DFT results

- Pb2SSe in R-3m, started as R-3m: WC computed band gap 0.30 eV; vs measured: PbS0.5Se0.5 (alloy, Fm-3m): band gap 0.33 eV (300 K)
- cesium silver indium chloride (Cs₂AgInCl₆) in Fm3̄m, in the Cs₂AgInBr₆ lattice: PBE+D3(BJ) conduction-band effective mass 0.28 m_e
- SrPbTi₂O₆ in I4mm: GW (G₀W₀@PBE) computed band gap 3.52 eV; vs measured: Pb0.5Sr0.5TiO3 (alloy): optical gap 3.55 eV (film)
- Cs₂TlGaF₆ in Fm3̄m: mBJ computed band gap 6.22 eV
- WMoSe4, sheet, +0.8% uniaxial strain along a shortest lattice vector: HSE06@PBE computed E_g^dir 2.048 eV
- LiBaBi in P6̄m2: GGA-PBEsol m_h* (harmonic average over directions) 0.075 m_e
- hexagonal lanthanum bromide: PET-MAD-S 1.6 (machine-learned potential) (remark: without LO-TO splitting) highest optical phonon frequency at Γ 159 1/cm
- GeSnO4 in F-43m: PBE+SOC (remark: doubtful) m_h* (harmonic average over directions) 2.649 m_e
- LiZnF₃ in Pnma: MS2 (remark: doubtful: it includes the strain energy of another functional's geometry) ΔE_f -2.42 eV/atom
- MnCoB2 in Pmn21: PET-OMat-S (machine-learned potential) lowest ω_opt(Γ) (< 0 if imaginary) 200.9 1/cm
- InBAs₂ in P4̄m2, +1.5% (001) biaxial strain: r²SCAN lowest ω_opt(Γ) (< 0 if imaginary) 85.45 1/cm
- CoFe in R3̄m: r²SCAN (remark: doubtful: it includes the strain energy of another functional's geometry) relative energy vs. the P21/m polymorph 141.2 meV atom⁻¹